HfZrSiGeO8 [#44] by SevenNet-0 (machine-learned potential) → G_VRH 106.6 GPa, E_VRH 275.3 GPa, Poisson's ratio from the Hill-averaged bulk and shear moduli 0.291, polycrystalline longitudinal sound velocity 7.550 km/s, transverse sound velocity vt of the polycrystalline aggregate 4.101 km/s, elastic-constant Debye temperature TD 614.8 K
PbSiBi2 [#160] by rev-vdW-DF2 → calculated E_gap 0.0 eV
NiPd [P-3m1], -0.5% uniaxial strain along [11-20] by DFT-PBE → net magnetization 0.5 μ_B/atom
Ba2CaSn3O9 [#164] by SevenNet-0 (machine-learned potential) → atomic volume 14 Å3/atom
HfP2S6 [#43] by revPBE (remark: doubtful: it includes the strain energy of another functional's geometry) → formation enthalpy -0.7 eV/atom
BaSr2Ti3O9 [#123], +3% uniaxial strain along [110] by DFT-PBEsol → calculated E_gap 1.7 eV
indium monoselenide (InSe), ultrathin sheet by PBE+D4 → average in-plane Young's modulus Y2D 50.04 N/m
WZ indium phosphide by DFT-PBE → atomic volume 26 Å3/atom [observed: InP (F-43m): volume = 25.03 Å³/atom (diffraction)]